Computed values

hexagonal calcium telluride (space group P6₃/mmc, no. 194), +1% uniaxial strain along [1-100]
functional: PBEsol
mean atomic volume: 32 Å³ per atom
experimental value: unstrained CaTe (Fm-3m): volume = 31.93 Å³/atom (diffraction)